[HSE06] AlInAg2Te2Se2 [P1]: calculated minimum direct band gap = 1.486 eV
[HSE06] β-KrF2 [P4_2/mnm], under an applied pressure of 2 GPa: calculated minimum direct band gap = 4.914 eV
[HSE06+D3] BaO4Br2 [Ccce]: calculated minimum direct band gap = 3.598 eV
[mBJ] InAl2NP2 [I-4m2]: calculated minimum direct band gap = 1.061 eV
[HSE06] CsK4CuO2Se [P4/mmm], -0.75% uniaxial strain along [001]: calculated minimum direct band gap = 2.610 eV
[LDA] Zn4Mg2S2TeSe3 [C2]: calculated minimum direct band gap = 1.311 eV
[evGW0@r²SCAN] TiSi2C3 [P3m1], under an applied pressure of 15 GPa: calculated minimum direct band gap = 1.963 eV
[TASK] Ag2PtPd3S6 [P-3m1], under an applied pressure of 16 GPa: calculated minimum direct band gap = 0.490 eV
[HSEsol] ZnMg2O3 [I4/mmm], under uniaxial strain of +1.6% in the [001] direction, other dimensions fixed: calculated minimum direct band gap = 4.915 eV
[DD-r²SCANH] InGaY2N4 [R3m]: calculated minimum direct band gap = 1.957 eV
[r²SCAN0] VMg3O4 [P2/c], biaxial ε_∥ = -1.2%, (100) plane: calculated minimum direct band gap = 4.908 eV, largest local spin magnetic moment μ_spin = 2.613 Bohr magnetons
[HSE06] Li2GeF6 [P-31m], on the lattice of Li2SnF6: calculated minimum direct band gap = 8.655 eV
[evGW0@r²SCAN] 1T-SnSe2 [P-3m1], +3% biaxial strain in the (0001) plane, other dimensions held: calculated minimum direct band gap = 1.417 eV; vs expt.: unstrained SnSe2 (CdI2 type (C6), P-3m1): smallest direct gap 1.62 eV (direct transition, optical absorption)
[WC] AcNaSbH [P-6m2], uniaxially strained by +1% along [0001]: calculated minimum direct band gap = 0.773 eV
[HSE06] xenotime-type LuPO4, under an applied pressure of 8 GPa: calculated minimum direct band gap = 8.410 eV; vs expt.: LuPO4 (I41/amd) at ambient pressure: optical gap 8.6 eV (host exciton creation energy)
[HSE06+D3] Zr3HfBr8 [R3m]: calculated minimum direct band gap = 1.192 eV
[PBEsol] InLiS2 [R3m]: calculated minimum direct band gap = 0.676 eV; vs expt.: InLiS2 (Pna21): band gap 3.6 eV
[DD-r²SCANH] Au2BaSiTe3Se [P1]: calculated minimum direct band gap = 1.682 eV
[HISS] CdSiF6 [Fm-3m], under an applied pressure of 16 GPa: calculated minimum direct band gap = 9.886 eV
[vdW-DF-cx] LaPO4 [I41/a], on the lattice of LaAsO4: calculated minimum direct band gap = 4.040 eV; vs expt.: unstrained LaPO4 (P21/c): band gap 8.7 eV
[HSE06+D3(BJ)] 1T-HfS2 [P-3m1], +1.5% biaxial strain in the (0001) plane, other dimensions held: calculated minimum direct band gap = 2.794 eV
[HSE06@PBE] Al2GaN3 [I-4m2]: calculated minimum direct band gap = 4.575 eV; vs expt.: Al2GaN3 (alloy, P63mc): band gap 4.87 eV (film, optical transmittance and reflectance)
[HISS+SOC] ZnCd2BeTe4 [I-4]: calculated minimum direct band gap = 2.277 eV
[LDA] PbGe4O9 [C2]: calculated minimum direct band gap = 3.848 eV
[PBEsol] Al2GaPAs2 [I-4m2]: calculated minimum direct band gap = 1.327 eV
[LDA] vacancy-ordered double perovskite SnRb2Cl6, under uniaxial strain of +2% in the [001] direction, other dimensions fixed: calculated minimum direct band gap = 2.246 eV; vs expt.: unstrained SnRb2Cl6 (Fm-3m): optical gap 4.42 eV (powder, diffuse reflectance)
[WC] Rb2TeCl4I2 [I4/mmm], under an applied pressure of 4.5 GPa: calculated minimum direct band gap = 1.937 eV
[PBEsol] TaLiSe3 [R3c] (remark: doubtful: the cells may differ in a second way, such as a distortion that only some of them made, so their differences needn't come from the stated change): calculated minimum direct band gap = 0.717 eV
[BEEF-vdW] BiLaLi2Te4 [P2/m]: calculated minimum direct band gap = 1.413 eV
[HSE06] CaO [P6_3/mmc], biaxial ε_∥ = +1.5%, (0001) plane: calculated minimum direct band gap = 4.944 eV; vs expt.: unstrained CaO (phase not stated): smallest direct gap 6.93 eV (85 K, from exciton states)
[mBJ] AlInSc2N4 [Pm], uniaxially strained by +1% along [010]: calculated minimum direct band gap = 3.133 eV
[HSE06] LiNbO3-type ZnSnO3 [R3c], +3% uniaxial strain along [1-100]: calculated minimum direct band gap = 2.993 eV; vs expt.: unstrained ZnSnO3 (R3c): band gap 3.4 eV